ordered Zr0.5Ti0.5Se2 (space group P-4m2, no. 115); DFT-PBEsol; volume 21.9 Å³ per atom [expt.: Zr0.5Ti0.5Se2 (P2/m): volume 23.13 Å³/atom (diffraction)]
ordered Cd0.75Zn0.25S0.25Se0.75 (space group Pm, no. 6), under biaxial strain of +2.4% in the (001) plane; Stillinger-Weber (force field); volume 26.5 Å³ per atom